| Crystal | Symmetry | System | Method | Remark | Calculated smallest direct band-gap energy E$_{g}$,dir [eV] | experimental value |
|---|---|---|---|---|---|---|
| bixbyite-type thulium(III) sulfide | - | single point on the r2SCAN geometry | LC-ωPBE | 4f levels left out | 8.10 | - |
| Li$_{2}$ZnGe | F$\bar{4}$3m, #216 | single point on the r2SCAN geometry | r²SCAN0 | - | 2.11 | - |
| orthorhombic zinc silicon nitride | Pna2$_{1}$, #33 | - | DFT-HSE06 | - | 5.18 | - |
| B2 cesium bromide | - | - | rev-vdW-DF2 | - | 4.43 | band gap = 7.3 eV (CsCl type, mostly low-temperature values) |
| BiMg$_{2}$VO$_{6}$ | Pnma, #62 | - | r²SCAN0 | - | 5.72 | - |
| K2Mo2O7 | P-1 | - | PBE0 | - | 5.83 | - |
| half-Heusler LiCdP | F$\bar{4}$3m, #216 | single point on the r2SCAN geometry | CAM-B3LYP | - | 3.77 | band gap = 1.3 eV (half-Heusler) |
| GaN (gallium nitride) | - | - | revPBE | - | 1.63 | band gap = 3.4 eV (2H) |
| SrAl$_{2}$O$_{4}$ (strontium aluminate) | P2$_{1}$, #4 | single point on the r2SCAN geometry | G₀W₀@r²SCAN, plus r²SCAN's shift by spin-orbit coupling | - | 7.41 | band gap = 6.5 eV |
| cubic rubidium hexabromotellurate | - | at the r2SCAN+rVV10 geometry | QSGW with the vertex | - | 3.72 | - |
| Li(H$_{2}$SeO$_{3}$)(HSeO$_{3}$) (lithium trihydrogen selenite) | Pc, #7 | - | HSEsol | - | 6.04 | optical gap = 4.9 eV (single crystal, 293 K, optical absorption edge) |
| LiGaSe$_{2}$ (lithium gallium selenide) | Pna2$_{1}$, #33 | - | DFT-HSE06 | - | 3.19 | band gap = 3.66 eV (at 80 K, from the optical absorption edge, on a single crystal) |
| chalcopyrite CuInS2 | I-42d | - | HSE06+D3 | - | 1.39 | band gap = 1.55 eV (chalcopyrite, single crystal, optical absorption) |
| TaCl4 | C2/m | - | B3LYP | - | 2.73 | - |
| CuFeSe$_{2}$ (copper iron selenide) | P$\bar{4}$2m, #111 | - | HSEsol | - | 1.57 | - |
| RbPb$_{2}$Br$_{5}$ | I4/mcm, #140 | - | DFT-r2SCAN | - | 3.60 | optical gap = 3.47 eV (polarized optical absorption edge) |
| CdCl2-type cobalt chloride | R$\bar{3}$m, #166 | - | r²SCANh | - | 3.47 | optical gap = 3.35 eV (single crystal, charge-transfer absorption edge) |
| orthorhombic silver niobate | Pbcm, #57 | - | revPBE | - | 2.21 | band gap = 2.8 eV (polycrystal, UV-vis absorption) |
| BiSeI (bismuth selenoiodide) | Pnma, #62 | at the r2SCAN+rVV10 geometry | G₀W₀@r²SCAN, plus r²SCAN's shift by spin-orbit coupling | - | 1.62 | BiSeI (Pnma): smallest direct gap = 1.39 eV (film, room-temperature photoluminescence peak) |
| LaCuOSe (lanthanum copper oxyselenide) | P4/nmm, #129 | single point on the r2SCAN geometry | r²SCAN with spin-orbit coupling | - | 1.79 | band gap = 2.8 eV (ZrCuSiAs type) |
| Na$_{2}$In$_{2}$GeSe$_{6}$ | Cc, #9 | at the r2SCAN+rVV10 geometry | r²SCANh | - | 2.41 | band gap = 2.47 eV (powder, UV-vis-NIR diffuse reflectance) |
| rhombohedral boron carbide | - | - | PBE+D3 | - | 1.54 | band gap = 2.1 eV (rhombohedral, 298 K, listed as direct) |
| ottemannite tin sesquisulfide | Pnma, #62 | - | r²SCAN+rVV10, corrected for spin-orbit coupling | - | 0.91 | - |
| HgSO$_{4}$ (mercuric sulfate) | Pmn2$_{1}$, #31 | - | DFT (LDA) | - | 2.13 | - |